When ZrSrN2 [R-3m, no. 166] is calculated with vdW-DF2, the volume is 15.5 Å³ per atom.
We ran HISS on InAl5Ni2Co4 [I4/mmm, no. 139] and found that its volume is 11.8 Å³ per atom.
We ran GGA-PBEsol on Tl4LiBr3I2 [C2/m, no. 12] and found that its volume is 34.7 Å³ per atom.
When Al3As2Sb [Imm2] is calculated with r²SCAN, the volume is 24.9 Å³ per atom.
We ran MACE-MPA-0 (machine-learned potential) on Mo2HfCN2 [I4mm, no. 107] and found that its volume is 11.0 Å³ per atom.
We ran BEEF-vdW on InP and found that its volume is 26.7 Å³ per atom. Experimentally, it has a volume of 25.41 Å³/atom (diffraction).
We ran SevenNet-l3i5 (machine-learned potential) on AlGa2PdPt2Ti3 [Amm2, no. 38] and found that its volume is 15.8 Å³ per atom.
We ran r2SCAN+rVV10 on IrHf3Zr2 [R-3m, no. 166] and found that its volume is 21.0 Å³ per atom.
We ran r²SCAN on Al4BNPAs3 [Cm, no. 8] and found that its volume is 18.0 Å³ per atom.
We ran HSE06 on Ga2AlInP4 [Amm2, no. 38] and found that its volume is 21.7 Å³ per atom.
When SrLa [P-3m1] is calculated with r2SCAN+SOC, the volume is 46.1 Å³ per atom.
We ran HSE06 on AuCuPd2V6 [Amm2, no. 38] and found that its volume is 13.7 Å³ per atom.
When rhombohedral perovskite CuLaO3 is calculated with r2SCAN+SOC, the volume is 11.5 Å³ per atom. Experiment gives it a volume of 11.54 Å³/atom (diffraction).
We ran r2SCAN+D3(BJ) on GaIn3Se2S2 [Cm, no. 8] (3 GPa) and found that its volume is 22.2 Å³ per atom.
We ran LDA on AlIn3N4 [Pm-3m] and found that its volume is 11.5 Å³ per atom.
When InRuMg2 [P6_3/mmc, no. 194] is calculated with r²SCAN, the volume is 19.3 Å³ per atom.